Simulation summary

- PbSn2ZnS4 [No. 8], (100) plane strained biaxially by +3%: r2SCAN-L volume 26.2 Å³/atom
- In3Al2P4Sb [No. 44]: PBEsol volume 24.9 Å³/atom
- Pd3RhCo6 [Amm2]: PET-OMat-S (machine-learned potential) volume 12.6 Å³/atom
- Pb3Ge5 [No. 38], (010) plane strained biaxially by +0.75%: HSEsol+SOC volume 28.7 Å³/atom
- Cd3HgO4 [No. 221]: optB86b-vdW volume 13.6 Å³/atom
- CdAs2 [No. 98], (001) plane strained biaxially by -3%: LDA volume 23.3 Å³/atom
- MoRu [No. 187]: HSE06 volume 14.2 Å³/atom
- TiAl [No. 11]: PBEsol (remark: doubtful: it relaxed to a cell whose proportions differ from the given one's by over 8%) volume 15.8 Å³/atom
- Hg4MgSe2Te3 [No. 44]: r2SCAN volume 32.5 Å³/atom
- Ba4Pd4TeSe3 [Imm2]: HSE06 volume 26.5 Å³/atom
- LuNi4Sn [Cmmm]: r2SCAN volume 14.6 Å³/atom; vs measured: LuNi4Sn (F-43m): volume 14.18 Å³/atom (diffraction)
- niggliite (PtSn): MACE-MPA-0 (machine-learned potential) volume 20.9 Å³/atom; vs measured: volume 19.78 Å³/atom (diffraction)
- Hg2SnSiAs4 [No. 82]: PBEsol volume 25.9 Å³/atom
- DyMn2Si2 [No. 139]: LDA+U (remark: doubtful: the cell isn't fully relaxed) volume 14.9 Å³/atom
- NaBC [No. 187]: PET-OMat-S (machine-learned potential) volume 9.6 Å³/atom
- Pt2PdGe [Fmmm]: PBEsol volume 14.8 Å³/atom
- TiTaAlC [No. 187]: PBEsol volume 13.8 Å³/atom
- stannite-type Ag2ZnGeS4: HSE06 volume 21.8 Å³/atom
- BaPtSeO6 [No. 149]: r2SCAN volume 14.5 Å³/atom
- Ga2SeS [No. 10]: HSE06 volume 25.0 Å³/atom
- AgMnO2 [No. 12], (100) plane strained biaxially by -2%: HSE06 (remark: not the ground state) volume 12.5 Å³/atom
- YNi2Si2 [No. 139], (110) plane strained biaxially by -2%: PBEsol volume 14.3 Å³/atom; vs measured: unstrained YNi2Si2 (I4/mmm): volume 14.97 Å³/atom (diffraction)
- KLaO2 [No. 160]: r2SCAN volume 18.8 Å³/atom; vs measured: KLaO2 (R-3m): volume 18.49 Å³/atom (diffraction)
- PbSi3C3Sn [Pm], +1% biaxial strain in the (001) plane: HSE06 volume 15.8 Å³/atom
- BaCa [No. 123]: HSE06 volume 56.1 Å³/atom
- BaGeO3 [No. 148], (11-20) plane strained biaxially by -0.5%: rigid-ion Morse (force field) volume 13.9 Å³/atom
- Mg2Bi2AsP [C2]: PBEsol volume 26.2 Å³/atom
- FeRh3AlGa [No. 139]: r2SCAN volume 13.4 Å³/atom
- Zr4TeSe3 [I4mm]: vdW-DF3-opt1 volume 21.4 Å³/atom
- RuPtO4 [No. 65], (001) plane strained biaxially by +1.2%: r2SCAN volume 10.8 Å³/atom
- CaAl4 [No. 139]: PBEsol volume 20.7 Å³/atom
- Sn2GePb9 [No. 156]: rMS-RPBEl volume 39.5 Å³/atom